Calculated properties

α-silicon nitride by PBEsol (remark: without LO-TO splitting) => highest phonon wavenumber at q = 0 (without LO–TO splitting) 1013 cm^-1 [measured: highest zone-centre phonon = 1034 cm⁻¹ (powder, Raman spectroscopy at room temperature)]
tetragonal BiCa4OP (I4mm), under biaxial strain of +0.5% in the (100) plane by PET-MAD-S 1.6 (machine-learned potential) (remark: without LO-TO splitting) => highest phonon wavenumber at q = 0 (without LO–TO splitting) 388 cm^-1
tetragonal Se8SnTi3 (P-4) by PET-MAD-S 1.6 (machine-learned potential) (remark: without LO-TO splitting) => highest phonon wavenumber at q = 0 (without LO–TO splitting) 342 cm^-1
AsCNb2 MAX phase (P63/mmc) by r²SCAN (remark: without LO-TO splitting) => highest phonon wavenumber at q = 0 (without LO–TO splitting) 599 cm^-1
cubic CErRh3 (Pm-3m) by SevenNet-l3i5 (machine-learned potential) (remark: without LO-TO splitting) => highest phonon wavenumber at q = 0 (without LO–TO splitting) 317 cm^-1
EuGe2-type calcium disilicide, under biaxial strain of -1.5% in the (11-20) plane by PBEsol (remark: without LO-TO splitting) => highest phonon wavenumber at q = 0 (without LO–TO splitting) 450 cm^-1 [measured: unstrained CaSi2 (layered Zintl phase, R-3m): highest zone-centre phonon = 415 cm⁻¹ (powder, Raman spectroscopy)]
half-Heusler NiSbSc (F-43m) by PBEsol (remark: without LO-TO splitting) => highest phonon wavenumber at q = 0 (without LO–TO splitting) 248 cm^-1
tetragonal PbTiO3 (P4mm), -1.5% biaxial strain in the (001) plane by PBEsol (remark: without LO-TO splitting) => highest phonon wavenumber at q = 0 (without LO–TO splitting) 706 cm^-1 [measured: unstrained PbTiO3 (tetragonal perovskite, P4mm): highest zone-centre phonon = 626.8 cm⁻¹ (ceramic, 300 K, unpolarised Raman)]
monoclinic O8RuTiW2 (P2/m) by SevenNet-l3i5 (machine-learned potential) (remark: doubtful: it relaxed to a cell whose proportions differ from the given one's by over 8%; without LO-TO splitting) => highest phonon wavenumber at q = 0 (without LO–TO splitting) 579 cm^-1
cuprite (cuprous oxide), strained +6.75% in shear between [001] and [110] by revPBE (remark: without LO-TO splitting) => highest phonon wavenumber at q = 0 (without LO–TO splitting) 599 cm^-1 [measured: unstrained Cu2O (cuprite, Pn-3m): highest zone-centre phonon = 605 cm⁻¹ (single crystal, infrared reflectance with Kramers-Kronig transformation)]
rock-salt HfN (Fm-3m) by AM05 (remark: without LO-TO splitting) => highest phonon wavenumber at q = 0 (without LO–TO splitting) 500 cm^-1
cubic strontium titanate (Pm-3m) by PET-OMAD-S+D3(BJ) (machine-learned potential) (remark: without LO-TO splitting) => highest phonon wavenumber at q = 0 (without LO–TO splitting) 543 cm^-1 [measured: highest zone-centre phonon = 546 cm⁻¹ (cubic perovskite, earlier experimental reports)]
rhombohedral B2CaO6Pt (R-3) by PET-OMat-S (machine-learned potential) (remark: without LO-TO splitting) => highest phonon wavenumber at q = 0 (without LO–TO splitting) 1234 cm^-1
cubic BaZrO3 (Pm-3m), at 3 GPa by PBE (remark: without LO-TO splitting) => highest phonon wavenumber at q = 0 (without LO–TO splitting) 499 cm^-1 [measured: BaZrO3 (cubic perovskite, Pm-3m) at ambient pressure: highest zone-centre phonon = 516 cm⁻¹ (single crystal, infrared reflectivity with Kramers-Kronig analysis)]
trigonal CV2 (P-3m1), under biaxial strain of +1.5% in the (0001) plane by PBEsol (remark: without LO-TO splitting) => highest phonon wavenumber at q = 0 (without LO–TO splitting) 684 cm^-1
Ti4Si3C (Fmmm) by PET-MAD-S 1.6 (machine-learned potential) (remark: without LO-TO splitting) => highest phonon wavenumber at q = 0 (without LO–TO splitting) 458 cm^-1
B2 AgY by PBEsol (remark: without LO-TO splitting) => highest phonon wavenumber at q = 0 (without LO–TO splitting) 124 cm^-1
In2GaSb3 (Imm2) by PBEsol (remark: without LO-TO splitting) => highest phonon wavenumber at q = 0 (without LO–TO splitting) 204 cm^-1
orthorhombic GeO8Si3 (Immm), strained +4.5% in shear between [010] and [100] by rigid-ion Morse (force field) (remark: without LO-TO splitting) => highest phonon wavenumber at q = 0 (without LO–TO splitting) 1040 cm^-1
tetragonal NbO6Sr2Zr (P4/mmm) by PBE+U (remark: without LO-TO splitting) => highest phonon wavenumber at q = 0 (without LO–TO splitting) 688 cm^-1
orthorhombic AuCuInZr2 (Cmmm) by MACE-MPA-0 (machine-learned potential) (remark: without LO-TO splitting) => highest phonon wavenumber at q = 0 (without LO–TO splitting) 219 cm^-1
rhombohedral GaIn6Sb7 (R3m) by PET-OMAD-S (machine-learned potential) (remark: without LO-TO splitting) => highest phonon wavenumber at q = 0 (without LO–TO splitting) 200 cm^-1
cubic indium fluoride (Pm-3m) by PBE (remark: without LO-TO splitting) => highest phonon wavenumber at q = 0 (without LO–TO splitting) 516 cm^-1
WMoCuAl5 (P4/mmm) by EAM (force field) (remark: without LO-TO splitting) => highest phonon wavenumber at q = 0 (without LO–TO splitting) 289 cm^-1
rhombohedral antimony telluride (R-3m), -1.5% strain applied along the [11-20] axis by PBE+D3(BJ) (remark: without LO-TO splitting) => highest phonon wavenumber at q = 0 (without LO–TO splitting) 170 cm^-1 [measured: unstrained Sb2Te3 (rhombohedral, R-3m): highest zone-centre phonon = 165 cm⁻¹ (Raman spectroscopy)]
C15 Cu2Mg, P = 20 GPa by EAM (force field) (remark: without LO-TO splitting) => highest phonon wavenumber at q = 0 (without LO–TO splitting) 376 cm^-1
orthorhombic Mo7Si8Zr (Pmmm) by MACE-MPA-0 (machine-learned potential) (remark: doubtful: it relaxed to a cell whose proportions differ from the given one's by over 8%; without LO-TO splitting) => highest phonon wavenumber at q = 0 (without LO–TO splitting) 380 cm^-1
trigonal Al2N3Sc (P3m1) by CHGNet 0.3.0+D3(BJ) (machine-learned potential) (remark: without LO-TO splitting) => highest phonon wavenumber at q = 0 (without LO–TO splitting) 750 cm^-1
cubic MgW2 (Fd-3m) by PET-OMAD-S (machine-learned potential) (remark: without LO-TO splitting) => highest phonon wavenumber at q = 0 (without LO–TO splitting) 251 cm^-1
tetragonal H4Pt (I41md), under biaxial strain of +1% in the (001) plane by PBEsol (remark: without LO-TO splitting) => highest phonon wavenumber at q = 0 (without LO–TO splitting) 2286 cm^-1
orthorhombic Cd2HgS2Se (Imm2) by Stillinger-Weber (force field) (remark: without LO-TO splitting) => highest phonon wavenumber at q = 0 (without LO–TO splitting) 372 cm^-1
BiInSe3, two-dimensional crystal by r²SCAN (remark: without LO-TO splitting) => highest phonon wavenumber at q = 0 (without LO–TO splitting) 198 cm^-1